Computed values

r2SCAN meta-GGA run on titanium monosulfide (TiS) in No. 62 finished: formation energy = -1.59 eV per atom; vs lab value: TiS (P63/mmc): formation enthalpy = -269.8 kJ/mol (thermochemical tables of Kubaschewski et al.)